formula, symmetry, case, functional, remark, result, measured
V4CrMn, P4/mmm, -, HSE06, -, calculated band gap E_g 0.00 eV, -
Hf3PtS8, -, 2D form, r2SCAN+D3(BJ), -, electron affinity 5.06 eV, -
Ba2YCu4O8, Cmmm, "Co substituting for Cu (site 1 of 2), 25% Co", MS1, doubtful, total magnetic moment per cell 1.755 μB; maximum local spin moment 1.465 μB, -
Ag7Al3, P-1, "Sn substituting for Al (next to 12 Ag), 1 in 9", HSE06, -, energy of substitution 0.34 eV, -
RbLiSnCl6, P312, "(11-20) surface, 6.5 Å film", PBEsol, -, electron affinity 4.50 eV, -
SrB2S4, #9, -, HISS, -, calculated width of the largest electronic gap close to E_F 4.096 eV; calculated HOMO-LUMO gap 4.096 eV, -
Ta5Mo2, #166, -, PBEsol, -, V/N 16.9 Å^3/atom, -
ZrTiN (0 1 0), #12, film 4.7 angstroms in thickness, HSE06, doubtful: it includes the strain energy of another functional's geometry, surface energy 2.27 J/m^2, -
Zr2InN, R-3m, "(11-20) surface, 8.1 Å film", r2SCAN, -, mean nearest-neighbour distance 2.403 Å; film thickness t from the outermost nuclear positions 6.724 Å; smallest interatomic separation 2.111 Å, -
Nb4Ru5Zn, P4/mmm, "(101) surface, 12.3 Å film", vdW-DF3-opt2, -, electron work function 4.26 eV, -
CoCu (10-11), #166, film 4.3 angstroms in thickness, r2SCAN, -, surface energy 2.15 J/m^2, -
Pb2SSe, #6, "Te-for-S substitution (Te(S)) (site 1 of 3), 1/12 substitution", HSE06, "doubtful: the cells may differ in a second way, such as a distortion that only some of them made, so their differences needn't come from the stated change", calculated width of the largest electronic gap close to E_F 0.969 eV; calculated HOMO-LUMO gap 0.969 eV, "undoped PbS0.5Se0.5 (alloy, Fm-3m): band gap 0.33 eV (300 K)"
YInSe2, R-3m, -, optPBE-vdW, -, V/N 29.3 Å^3/atom, -
TiSe2, #194, -, HSE06+D3(BJ), -, calculated band gap E_g 0.00 eV, "TiSe2 (1T, normal (undistorted) phase, P-3m1): band gap 0.08 eV (single crystal, ARPES)"
Ta3Ru2Al, P4/mmm, "neutral Al vacancy, 24-atom cell", HSE06, -, electronic DOS in a window of about ±0.4 eV centered on the Fermi energy 0.412 states/eV per atom, -
MoN, #194, "Sr-for-Mo substitution (Sr(Mo)) (site 1 of 2), 1/16 substitution", AM05, doubtful: it includes the strain energy of another functional's geometry, energy of substitution 2.21 eV, -
Ba2Ti2O5, #123, "neutral vacant Ba site (Va(Ba)) (8-fold site), 36-atom supercell, referenced to the pure elements", SCAN+rVV10, doubtful: it includes the strain energy of another functional's geometry, formation energy 3.99 eV, -
WMo4Ge10, #69, -, PBEsol, -, lowest Γ-point phonon frequency excluding acoustic modes (imaginary reported as negative) 83.79 cm^-1, -
Mg4Au3Ga, #123, -, r2SCAN+SOC, -, electronic DOS in a window of about ±0.2 eV centered on the Fermi energy 0.279 states/eV per atom, -
BaCoTaO5, C2/c, -, HSE06, -, calculated width of the largest electronic gap close to E_F 2.400 eV; calculated HOMO-LUMO gap 2.400 eV; maximum local spin moment 3.037 μB, -
SnHg3S4, #121, -, PET-OMAD-S (machine-learned potential), -, C11 59.13 GPa; C12 53.93 GPa; C13 49.35 GPa; C33 55.09 GPa; C44 -25.79 GPa, -
Mg2Zn4Se4TeS, #8, -, WC, -, electron band mass 0.13 m0, -
TiVO3, P21/m, -, HSE06, -, magnetic moment 0.10 μ_B/atom, -
CeRuSn (0 0 1), #12, film 19.2 angstroms in thickness, r2SCAN, "doubtful: the average over energy may be far from the value at the Fermi level itself, and can even change the other way", electronic DOS in a window of about ±0.2 eV centered on the Fermi energy 0.868 states/eV per atom, -
Ca2Ag2BiSb, #26, -, TM, doubtful: it includes the strain energy of another functional's geometry, "E_mix (ref. CaAgSb and CaAgBi, both Pnma) 2.362 meV per atom", -
NbWV2O8, Cm, "Cl substituting for O (site 4 of 8), 1 in 24", HSE06, doubtful: it includes the strain energy of another functional's geometry, energy of substitution 3.56 eV, -
MgMoPd6, P4/mmm, "Li substituting for Pd (next to 4 Mo and 8 Pd), 1 in 24", SevenNet-l3i5 (machine-learned potential), -, energy of substitution -0.16 eV, -
NbWSSe3, #31, "P-for-S substitution (P(S)), 1/4 substitution", r2SCAN+D3(BJ), -, "lattice parameter a 3.363 Å; unit-cell parameter b 5.811 Å; unit cell dimension c 12.72 Å; doped-site bond distance d_avg, averaged over the 3 nearest neighbours 2.412 Å; ΔV/V (per-atom volumes) 0.187 %", -
Ni7GaAs2, I4/mmm, "(100) surface, 5.4 Å film", BEEF-vdW, "doubtful: the cells may differ in a second way, such as a distortion that only some of them made, so their differences needn't come from the stated change", electronic DOS in a window of about ±0.2 eV centered on the Fermi energy 0.737 states/eV per atom, -
SnS2, #141, "Ru-for-Sn substitution (Ru(Sn)), 1/8 substitution", AM05, doubtful: it includes the strain energy of another functional's geometry, energy of substitution 0.94 eV, -
Zn2CdTe3, #36, "neutral interstitial H atom (H(i)), 36-site supercell", r2SCAN, -, total magnetic moment per cell 1 μB; maximum local spin moment 0.112 μB, -
YSc8 (1 1 0), #139, film 13.8 angstroms in thickness, HSE06, -, electronic DOS in a window of about ±0.2 eV centered on the Fermi energy 1.640 states/eV per atom, -